Simulation summary

Within DFT-r2SCAN, NbVF6 (I4/mmm) (+4.5% biaxial strain in the (001) plane, other dimensions held) is found to have a net magnetic moment of 0.0 μB per atom.
L10 CoPt (P4/mmm) (+1.2% uniaxial strain along [110]) was studied in DFT-r2SCAN, where its net magnetic moment equals 1.2 μB per atom. Experiment gives unstrained CoPt (P4/mmm) a net moment of 1.2 μB/atom.